La2Pd2O5 (P42/m): calculated and measured properties

### Lattice constant c
| source | value | notes |
|---|---|---|
| HSE | 5.604 Å | calculated |
| r²SCAN | 5.625 Å | calculated |
| lab | 5.616 Å | powder |
| lab | 5.63 Å | diffraction |

### Density
| source | value | notes |
|---|---|---|
| HSE | 7.54 g/cm³ | calculated |
| r2SCANh | 7.53 g/cm³ | calculated |
| r²SCAN | 7.48 g/cm³ | calculated |
| r2SCAN+rVV10 | 7.57 g/cm³ | calculated |
| GGA-PBE | 7.35 g/cm³ | calculated |
| lab | 7.555 g/cm³ | powder, X-ray |

### Lattice constant a
| source | value | notes |
|---|---|---|
| HSE | 6.696 Å | calculated |
| r²SCAN | 6.71 Å | calculated |
| lab | 6.703 Å | diffraction |
| lab | 6.686 Å | powder |